Computed values

compound	symmetry	case	method	remark	result	experiment
Co4Al3Ni	Immm	-	r2SCAN	-	formation energy per atom -0.43 eV atom⁻¹	-
Mg6GaAl	P4/mmm	-	r2SCAN	-	average volume per atom 20.3 Å^3/atom	-
Al2Ti2O7	C2/c	-	r2SCAN	-	minimum first-shell distance around O 1.755 Å; distance from O to its farthest first-shell neighbor 1.973 Å	-
Ca4Cu8SiGeAs6	I-42m	-	vdW-DF	-	density of states within about 0.4 eV of the Fermi energy 0.278 states/eV per atom	-
Cs3AsS4	I-43m	-	HSE06	-	computed band-gap energy 3.37 eV	-
UNi2Ge2	I4/mmm	-	r2SCAN	doubtful	average volume per atom 16.1 Å^3/atom	volume = 15.96 Å³/atom (diffraction)
SmSc2O4Cl	P4/mmm	-	PBEsol	-	magnetic moment per atom 0.62 μB/atom	-
Ti10Zn8GaGe	I4/mmm	-	PET-MAD-S 1.6 (machine-learned potential)	without LO-TO splitting	top zone-centre optical mode 309 cm-1	-
B8 MgTe	-	(0001) biaxial strain, ε = +3%	HSE06	-	computed band-gap energy 1.25 eV	unstrained MgTe (F-43m): band gap = 3.5 eV (quoted in the Experimental column of Table 1)
C8H10N2O6	P1	+2.4% [100] uniaxial strain, lateral dimensions fixed	r²SCAN+D3(BJ)	doubtful	effective mass of electrons 5.15 m₀	-
YTiNbIr2	I-4m2	-	vdW-DF-cx	-	density of states within about 0.2 eV of the Fermi energy 0.682 states/eV per atom	-
MnFe3B4	C2/m	-	r2SCAN	-	magnetic moment per atom 1.03 μB/atom	-